DFT results

Pb₂Cd₃S₄Se (space group Imm2, No. 44) (ε_biax = +1.5% in the (001) plane) was studied in DFT-PBEsol, where its distance from lead to the furthest atom in its first coordination sphere equals 2.911 Å and its strain perpendicular to the (001) plane equals -2.153 %. In experiments on unstrained SiC (P3m1), the volume is 10.35 Å³/atom (diffraction). Within Tersoff (force field), 21R-SiC (space group R3m, No. 160) (uniaxially strained by +0.75% along [11̄00]) is found to have a volume per atom of 10 Å3/atom. Within DFT-PBE, ordered Si₀.₅Ge₂.₅N₄ (space group I4̄, No. 82) (ε_biax = +1% in the (001) plane) is found to have a me* of 0.23 m_e. Within vdW-DF-cx, YSc₆InN₈ (space group Cmmm, No. 65) (ε_biax = +4.5% in the (001) plane) is found to have an E_strained − E_unstrained of 60.79 meV per atom and an average in-plane stress (tensile positive) of 17.02 GPa. Within PBE+U, NaMn5O8 (space group Pmna) is found to have a largest local spin magnetic moment μ_spin of 4.520 μ_B. Within PET-OMAD-S (machine-learned potential), W₄Ag (space group I4/m, No. 87) is found to have a polycrystalline shear modulus in the Voigt-Reuss-Hill approximation of 80.62 GPa, a VRH Young's modulus of 218.8 GPa, a c11 of 342.1 GPa, a c12 of 177.7 GPa, a c13 of 224.3 GPa and a c33 of 374.5 GPa. Within DFT-PBEsol, SrZrO₂Se (space group P4/mmm, No. 123) is found to have a bulk modulus of 109 GPa. As measured, MgTi2O5 (Cmcm) has a volume of 11.37 Å³/atom (diffraction). pseudobrookite MgTi₂O₅ was studied in rigid-ion Morse (force field), where its volume per atom equals 12 Å3/atom. Pd₂AuHg (space group Fm3̄m, No. 225) was studied in SevenNet-l3i5 (machine-learned potential) (remark: doubtful: the cell is unstable against strain in DFT), where its c11 equals 122.9 GPa, its c12 equals 132.2 GPa and its c44 equals 63.55 GPa. Within DFT-PBEsol, HfSnSe₄ (space group P4/mmm, No. 123) (pressurized to 1 GPa) is found to have a N(E) within ~0.2 eV of EF of 0.585 states/eV per atom. Within MS2, ordered Ta₀.₅Nb₀.₅N (space group P6̄m2, No. 187) (pressurized to 3 GPa) is found to have a density of states at the Fermi level of 0.173 states/eV per atom and a Fermi-surface average of vF of 4.635 10⁵ m/s. Within PBE+D3(BJ), HfTaS2Se2 (space group P3m1) is found to have a density of 7.572 g/cc, a nearest-neighbor distance averaged over all atoms of 2.547 Å, an a-axis length of 3.525 Å, a cell length c of 11.85 Å and a mean distance between the tantalum site and the 6 closest atoms of 2.555 Å. ordered W₀.₅Mo₀.₅C (space group P6₃/mmc, No. 194) (ε_biax = -1.5% in the (0001) plane) was studied in DFT (LDA), where its N(E) within ~0.2 eV of EF equals 0.271 states/eV per atom. Within PET-OMat-S (machine-learned potential), ZrTiNb4N6 (space group C2) (at 9 GPa) is found to have a volume per atom of 11 Å3/atom. HgZn₂S₃ (space group P3m1, No. 156) (ε_biax = -1% in the (0001) plane) was studied in Stillinger-Weber (force field), where its E_strained − E_unstrained equals 1.647 meV per atom and its average in-plane stress (tensile positive) equals -1.198 GPa. Experiment gives HfSi (Pnma) a volume of 16.97 Å³/atom (diffraction). Within DFT-PBE, HfSi (space group Cmmm, No. 65) is found to have a volume per atom of 18 Å3/atom.